PBEsol gives CdZn3S2Se2 (space group Cmm2) (+2.4% biaxial strain in the (100) plane, other dimensions held) a reciprocal of the direction-averaged inverse hole effective mass of 0.255 m_0, an E$_{strain}$ of 11.10 meV atom⁻¹ and a direction-averaged in-plane stress σ$_{ip}$ (positive for tension) of 3.406 GPa.

r2SCAN predicts that Ag$_2$FeNiO$_4$ (space group C2/c, no. 15) has a net spin moment of 0.42 Bohr magnetons per atom.

HSE06@PBE gives RbLiTa$_2$O$_6$ (space group R3, no. 146) (cell parameters taken from KLiTa$_2$O$_6$) a theoretical energy gap of 4.62 eV.

PET-OMat-S (machine-learned potential) gives PbIrPAs (space group P3m1, no. 156) (+1% biaxial strain parallel to (0001)) an atomic volume of 24.8 Å³ per atom.

PBEsol gives FeCo$_7$ (space group P4/mmm, no. 123) (uniaxial [100] strain of -1%) a lattice parameter c of 6.998 Å, a density ρ of 9.278 g/cm^3, a mean nearest-neighbour (NN) spacing of 2.437 Å, a shortest Fe–X distance (X in the first shell) of 2.447 Å, a largest Fe–ligand distance in the first coordination shell of 2.488 Å and a mean strain normal to the load axis of 0.394 %.

HSE03 predicts that cadmium cobaltite (CdCo$_2$O$_4$) (space group Pmmn, no. 59) has a theoretical min. direct gap of 3.123 eV.

r2SCAN gives Ca2TiBiO6 (space group Fm-3m) (on the lattice of Sr2TiBiO6) a density of electronic states g(E) within roughly 0.2 eV on either side of the Fermi level of 0.187 states/eV per atom.

HSE03 gives InAl$_3$Sb$_4$ (space group R3m, no. 160) a theoretical min. direct gap of 1.139 eV.

PBEsol predicts that GeSi$_4$C$_5$ (space group R3m, no. 160) (+3% biaxial strain parallel to (0001)) has a reciprocal of the direction-averaged inverse hole effective mass of 0.528 m_0.

PBEsol gives Ni$_5$Ge$_2$Si$_3$ (space group P4/mmm, no. 123) a density of electronic states g(E) within roughly 0.2 eV on either side of the Fermi level of 0.344 states/eV per atom.

r2SCAN predicts that CdHgZn$_3$S$_5$ (space group R3m, no. 160) has a lattice parameter along the a axis of 3.932 Å, a lattice parameter c of 49.06 Å, a density ρ of 5.077 g/cm^3, a mean nearest-neighbour (NN) spacing of 2.386 Å, a shortest Cd–X distance (X in the first shell) of 2.498 Å and a largest Cd–ligand distance in the first coordination shell of 2.515 Å.

r2SCAN predicts that Mo$_4$AlSe$_8$ (space group F$\bar{4}$3m, no. 216) (remark: doubtful: it includes the strain energy of another functional's geometry) has a ΔH$_f$ of -0.74 eV/atom.

PBEsol predicts that Si$_3$Sb$_4$ (space group P31c, no. 159) has a theoretical energy gap of 0.00 eV.

PBE gives ordered In0.5Ga0.5AlSe3 (space group R3, no. 146) ((0001) biaxial strain, ε_∥ = +2.4%, ε_⊥ = 0) a mean nearest-neighbour (NN) spacing of 2.631 Å, a shortest Se–X distance (X in the first shell) of 2.600 Å and a largest Se–ligand distance in the first coordination shell of 2.874 Å.

PBE gives AgLiClBr (space group P3m1) (+2% biaxial strain in the (10-10) plane) a theoretical min. direct gap of 2.064 eV.

PBE+U predicts that Ca$_2$EuAl$_3$Si$_3$ (space group P6$_3$/mmc, no. 194) has an atomic volume of 22.8 Å³ per atom.

PBE gives Ta$_3$NbO$_{10}$ (space group Pm, no. 6) (-1.2% biaxial strain parallel to (001)) a theoretical energy gap of 1.99 eV.

Experimentally, unstrained Cu (Fm-3m) has a band gap of 0 eV (a metal, no gap). PBE predicts that hcp Cu (space group P63/mmc) (+2% uniaxial strain along [11-20]) has a theoretical energy gap of 0.00 eV.

r2SCAN gives HgInNiO4 (space group Imma) a net spin moment of 0.14 Bohr magnetons per atom.

PBEsol gives Lu2AsBi (space group R-3m) (on the lattice of Lu2PBi) a density of electronic states g(E) within roughly 0.2 eV on either side of the Fermi level of 0.229 states/eV per atom and an average electron speed at the Fermi level of 6.833 10⁵ m/s.

WC predicts that Mg4GeSiO8 (space group P3m1) (+1.6% uniaxial strain along [0001]) has a CBM effective mass of 0.41 m_0.

PBEsol gives Cd$_5$Se$_4$Te (space group C2/m, no. 12) (at 0.5 GPa) an atomic volume of 23.2 Å³ per atom.

LDA (VWN) predicts that copper silver selenide (AgCuSe) (space group P4/nmm, no. 129) (remark: doubtful) has a density of electronic states g(E) within roughly 0.2 eV on either side of the Fermi level of 0.108 states/eV per atom.

LAK gives HfNb$_3$Si$_4$ (space group Pm, no. 6) (remark: doubtful: it includes the strain energy of another functional's geometry) a ΔH$_f$ of -0.59 eV/atom.